Simulation summary

Q: What does Tersoff (force field) give for orthorhombic tridymite (SiO₂) (C222₁, No. 20) (-0.8% uniaxial strain along [100])?
A: The volume is 15.6 Å^3/atom.
Experiment gives unstrained SiO2 (C2221) a volume of 15.08 Å³/atom (diffraction).

Task: estimate the r2SCAN result for La₂ZnHgHf₂As₆ (Pm, No. 6).
Answer: volume 23.4 Å^3/atom

Q: What does r2SCAN give for stannite Cu₂HgGeTe₄ (I-42m, No. 121)?
A: The volume is 28.7 Å^3/atom.

Q: What does AM05 give for Ga₄AlBN₆ (R3, No. 146)?
A: The volume is 10.1 Å^3/atom.